DFT results

Crystal, Space group, System, Theory, Remark, Result, experiment
CoFe3Rh2O9, P63/mcm, -, r²SCAN+U, -, volume 10.7 Å³ per atom, -
LiAl(SeO₄)₂, C2/m, -, r²SCAN, -, density 3.83 g/cm³; energy above competing phases 10 meV/atom; cohesive energy 4.20 eV/atom, -
KCu₂F₆(110) surface, Ima2, -, r²SCAN+rVV10, -, surface energy 0.48 J/m², -
GeSb₂Se₅, Pnma, -, r²SCAN+rVV10, -, magnetic moment 0.00 μB per atom, -
CuAlTe₂ (copper aluminum ditelluride), I4̄2d, (102) face, r²SCAN, -, surface energy 0.45 J/m², -
Ba₃Cu₂O₅, Pmmn, -, r²SCAN, -, magnetic moment 0.00 μB per atom, -
UZrMo₄, R3m, -, r²SCAN, -, bulk modulus 168 GPa, -
Ag₂GaO(BO₃), P3̄, -, r²SCAN, -, density 6.36 g/cm³; energy above competing phases 81 meV/atom; cohesive energy 4.74 eV/atom, -
Ba₃Sn₄Ge₂, P3̄m1, -, r²SCAN, -, density 5.72 g/cm³; energy above competing phases 19 meV/atom; cohesive energy 3.65 eV/atom; states at Fermi level 0.04 per eV per atom, -
Y₃S₅, P2₁/c, -, "PET-MAD, harmonic, on a structure that the potential relaxed and DFT didn't", -, "lowest optical phonon at Γ (negative if imaginary) by a learned potential 39 cm⁻¹; highest phonon at Γ without the LO shift by a learned potential 411 cm⁻¹; lowest phonon among the waves that double the cell (negative if imaginary) by a learned potential 20 cm⁻¹; most imaginary phonon (negative, or 0 if there is none) by a learned potential 0 cm⁻¹; top of the phonon spectrum by a learned potential 411 cm⁻¹; mean phonon frequency by a learned potential 203 cm⁻¹", -
MnCuZnP₂, Pmmn, -, r²SCAN+rVV10, -, density 4.99 g/cm³; energy above competing phases 132 meV/atom; cohesive energy 3.50 eV/atom; states at Fermi level 0.35 per eV per atom, -
MgMoO₃, Pnma, -, HSE, -, mean altermagnetic splitting in HSE06 0.007 eV, -
InOsO₄, Pnc2, -, r²SCAN, -, largest atomic moment 1.18 μB; magnetisation 0.00 T; lead of parallel spins over the best other order -192 meV per magnetic atom, -
Li4PbO4, Cmcm, -, DD-RSH-CAM with spin-orbit coupling, -, calculated excess of the least direct gap over the band gap by DD-RSH-CAM 0.01 eV, -
La₁₅Ge₉O(101̄0) surface, P6₃mc, -, r²SCAN, -, surface energy 0.95 J/m², -
Li₂FeP₄O₁₂, Pnma, -, HSE, the magnetic order is undecided, magnetic moment 0.00 μB per atom, -
MgSc₂S₄ (magnesium scandium sulfide), Cmcm, -, r²SCAN, -, volume 19.6 Å³ per atom, MgSc2S4 (Fd-3m): volume 21.43 Å³/atom (diffraction)
CrSnSeO₄, P1, -, r²SCAN+U+rVV10, -, formation energy -1.75 eV per atom, -
SiBi, P6₃/mmc, -, r²SCAN, -, volume 31.8 Å³ per atom, -
AgCuRhTiO₄, Pm, -, r²SCAN+U, -, volume 12.1 Å³ per atom, -
ScMn₄Si₂, P4₂/mnm, -, r²SCAN, -, volume 14.6 Å³ per atom, -
ScPS₄ (scandium thiophosphate), P1̄, -, r²SCAN+rVV10, -, bulk modulus 24 GPa, -
Ba₂HfOS₃, C2/m, -, r²SCAN, -, formation energy -2.64 eV per atom, -
AlOsO₄, I4₁md, -, r²SCAN, -, density 7.87 g/cm³; energy above competing phases -5 meV/atom; cohesive energy 5.86 eV/atom, -
Y₂NbO₅, P1̄, -, r²SCAN, -, volume 13.4 Å³ per atom, -
InHfPSe₆, P2₁/m, -, r²SCAN+rVV10, -, formation energy -0.72 eV per atom, -
YAl3S6, Ibam, -, r²SCAN, -, calculated least direct gap 3.07 eV, -
BaIn₂BiSb, Pnma, -, r²SCAN+rVV10, -, calculated least direct gap 0.37 eV, -
SrFe₂O₅, Pbam, -, r²SCAN+U, -, volume 12.0 Å³ per atom, -
TaNS, Pmmn, -, r²SCAN, -, formation energy -1.18 eV per atom, -
Ti₄O₇ (tetratitanium heptoxide), P1, -, r²SCAN+U, -, shear modulus 83 GPa; Young's modulus 218 GPa, -
Cu3Zn2O5, P2, -, r²SCAN, -, calculated band gap 0.51 eV, -